| Crystal | Symmetry | System | Theory | Remark | Result | experiment |
|---|---|---|---|---|---|---|
| trigonal GaAl5N5Sb | #156 | - | HSE12s | - | density of states within about 0.4 eV of the Fermi level 0.075 states/eV per atom | - |
| rhombohedral sodium hexafluorotantalate | #166 | - | r2SCAN+rVV10 | doubtful: it includes the strain energy of another functional's geometry | energy of formation -3.31 eV/atom | - |
| tetragonal Cu3BiSe4 | #121 | - | DFT (r2SCAN) | - | energy of formation -0.24 eV/atom | - |
| tetragonal Ti2TaSn | #131 | - | DFT (r2SCAN) | - | density of states within about 0.2 eV of the Fermi level 1.553 states/eV per atom | - |
| orthorhombic BeMg2SeTe2 | #44 | - | DFT-PBEsol | - | median energy of the optical transitions 5.098 eV | - |
| orthorhombic barium metaniobate | #51 | +2.4% biaxial strain in the (001) plane | B3LYP | - | theoretical band gap 3.50 eV | unstrained BaNb2O6 (C2221): band gap = 3.77 eV (powder, diffuse reflectance) |
| monoclinic Cd2TaN3 | #12 | +0.8% uniaxial strain along [100] | DFT (r2SCAN) | - | theoretical smallest direct gap 1.589 eV | - |
| rhombohedral ordered GaSe0.5S0.5 | #160 | -1% biaxial strain in the (0001) plane | r2SCAN+D4 | - | volume 22.8 Å³/atom | - |
| C4H20B4Cl2N2O6 | P-1 | at 1 GPa | MACE-MPA-0+D3(BJ) (machine-learned potential) | - | volume 9.4 Å³/atom | - |
| tetragonal Ba3ZnAs2O | #123 | at 2 GPa | DFT (LDA) | - | hole mass (harmonic mean over directions) 0.231 m_e | - |
| cubic CoPtAs | #216 | - | DFT-PBEsol | - | density of states within about 0.2 eV of the Fermi level 0.719 states/eV per atom; mean Fermi velocity 3.067 10⁵ m/s; spin polarisation near the Fermi level 28.63 %; shear modulus (Hill average) 19.82 GPa; Young's modulus (Hill average) 57.55 GPa; elastic constant C11 203.9 GPa | - |
| triclinic PbCd2ZnSe4 | #1 | - | TM | - | hole mass (harmonic mean over directions) 0.746 m_e | - |
| hexagonal NdRh6Ge4 | #187 | - | DFT (r2SCAN) | - | volume 15.6 Å³/atom | - |
| Gd2Li2In | P4/mbm | - | DFT-PBEsol | - | density of states within about 0.2 eV of the Fermi level 0.962 states/eV per atom; spin polarisation near the Fermi level -7.76 %; shear modulus (Hill average) 15.38 GPa; Young's modulus (Hill average) 40.49 GPa; elastic constant C11 47.53 GPa; elastic constant C12 36.25 GPa | - |
| tetragonal Ag7Cu | #123 | - | MS2 | - | theoretical band gap 0.00 eV | - |
| cubic Ba4N2S | #227 | - | PBEsol+D3(BJ) | - | volume 29.3 Å³/atom | - |
| C3S2 | Cmce | - | r2SCAN+D3(BJ) | doubtful | hole mass (harmonic mean over directions) 0.879 m_e | - |
| tetragonal lanthanum orthoniobate | #141 | on the lattice of LuNbO4 | WC | - | theoretical band gap 3.99 eV | unstrained LaNbO4 (monoclinic fergusonite, C2/c): band gap = 4.35 eV (powder, UV-vis diffuse reflectance) |
| cubic Mn2CoSn | #216 | at 10 GPa | DFT (r2SCAN) | - | net moment 2.20 μB/atom | Mn2CoSn (F-43m) at ambient pressure: saturation moment per atom = 0.745 μB (polycrystal, 5 K, SQUID) |
| triclinic C18H12N2S2 | #2 | - | HSE06+D3(BJ) | - | theoretical band gap 1.00 eV | - |
| orthorhombic InBi2S4 | #55 | - | AM05 | doubtful: it includes the strain energy of another functional's geometry | energy of formation -0.34 eV/atom | - |
| tetragonal NbMoCo6 | #123 | - | r2SCAN+rVV10 | - | energy of formation 0.07 eV/atom | - |
| rhombohedral Pd2NiSn4 | #166 | - | rev-vdW-DF2 | doubtful: it includes the strain energy of another functional's geometry | energy of formation -0.37 eV/atom | - |
| trigonal TaSn3SSe7 | #156 | +0.5% biaxial strain in the (0001) plane | rVV10 | - | volume 25.8 Å³/atom | - |
| monoclinic Pt2Sn3 | #11 | +3% biaxial strain in the (010) plane | DFT (r2SCAN) | - | density of states within about 0.2 eV of the Fermi level 0.352 states/eV per atom; energy relative to the unstrained cell 12.12 meV/atom; mean in-plane stress, positive in tension 2.991 GPa | - |
| tetragonal Zr2FeIr2CoAl2 | #115 | +1.5% uniaxial strain along [001] | PET-OMat-S (machine-learned potential) | - | volume 15.2 Å³/atom | - |
| triclinic C16H15 | #2 | - | r2SCAN+D3(BJ) | - | lowest optical phonon at the zone centre (negative if imaginary) 50.90 cm⁻¹ | - |
| monoclinic HfSn7B4N4 | #8 | - | hybrid DFT (HSE06) | - | theoretical band gap 0.00 eV | - |
| SnZnSe2 | - | free-standing 2D crystal | DFT (LDA) | doubtful | electron affinity 4.37 eV | - |
| hexagonal CaMg6La | #187 | - | BEEF-vdW | without LO-TO splitting | top optical phonon 214 cm-1 | - |
| SnInSbTe4 | - | free-standing 2D crystal | TASK | doubtful | electron affinity 4.57 eV | - |
| Ti3CoPd2Ge3 | Amm2 | +0.5% biaxial strain in the (001) plane | DFT (r2SCAN) | - | density of states within about 0.2 eV of the Fermi level 0.754 states/eV per atom; energy relative to the unstrained cell 0.538 meV/atom; mean in-plane stress, positive in tension 1.260 GPa | - |